Calculated properties

TiZnGe [P-6m2] / optPBE-vdW (remark: without LO-TO splitting) / maximum zone-center phonon frequency (no LO-TO splitting) 228 1/cm
TiTaNbRu3 [P4mm] / MACE-MPA-0 (machine-learned potential) / volume 15.6 Å³/atom
MnPtBr$_{6}$ [No. 148] / PBEsol (remark: not the ground state) / frequency of the lowest Γ-point optical mode (negative values denote imaginary frequencies) 58.83 1/cm
LiAuH2 [R-3m], +3% uniaxial strain along [0001] / mBEEF / volume 10.8 Å³/atom
YCo$_{2}$Ge$_{2}$ [No. 139] / PBEsol / volume 15.2 Å³/atom
Zn$_{2}$SSe [No. 160] / r2SCAN / calculated lowest direct band-gap energy E$_{dir}$ 2.035 eV
YAu$_{2}$Si$_{2}$ [No. 139], shear strain of +6.75% between the [110] and [001] directions / HSE06 (remark: without LO-TO splitting) / maximum zone-center phonon frequency (no LO-TO splitting) 494 1/cm
stannite Cu$_{2}$ZnSiTe$_{4}$, +1.2% equibiaxial strain in (100) / LDA (remark: doubtful: the gap is so narrow that the bands may be crossed or inverted) / calculated lowest direct band-gap energy E$_{dir}$ 0.109 eV; vs observed: unstrained Cu2ZnSiTe4 (tetragonal, I-42m): band gap = 1.47 eV
Sc$_{2}$Co [No. 140] / r2SCAN (remark: without LO-TO splitting) / maximum zone-center phonon frequency (no LO-TO splitting) 254 1/cm
CSe2 [Pa-3] / LDA / E$_{f}$ 0.88 eV/atom
delafossite LaCuO$_{2}$ [No. 166] / HSE06 (remark: without LO-TO splitting) / maximum zone-center phonon frequency (no LO-TO splitting) 643 1/cm; vs observed: highest zone-centre phonon = 652 cm⁻¹ (3-layer polytype, powder, Raman)
Mn4S3Se [Cm], on the lattice of Cd4S3Se / HISS / maximum local spin moment 4.666 μ_B
W$_{3}$MoRh$_{2}$ [No. 42] / PBEsol / frequency of the lowest Γ-point optical mode (negative values denote imaginary frequencies) 45.67 1/cm
Ga$_{3}$AlNAs$_{3}$ [No. 6], +1% equibiaxial strain in (001) / MACE-MPA-0+D3(BJ) (machine-learned potential) / strain energy per atom 1.525 meV per atom / average in-plane stress (tensile positive) 1.269 GPa
2H delafossite cuprous aluminate, +1% equibiaxial strain in (11-20) / r2SCAN / calculated lowest direct band-gap energy E$_{dir}$ 2.821 eV
NbVCN [No. 187] / HSE06 / DOS near E$_{F}$ (about ±0.2 eV) 0.298 states/eV per atom / degree of spin polarisation around E$_{F}$ 3.25 % / maximum local spin moment 1.148 μ_B